Simulation summary

formula  space group  measured  theory  calculated smallest direct gap [eV]
Ga4AlN5  I-4, no. 82  Al0.2Ga0.8N (alloy, P63mc): band gap 3.81 eV (film, photoluminescence peak)  HSE06@PBE  3.521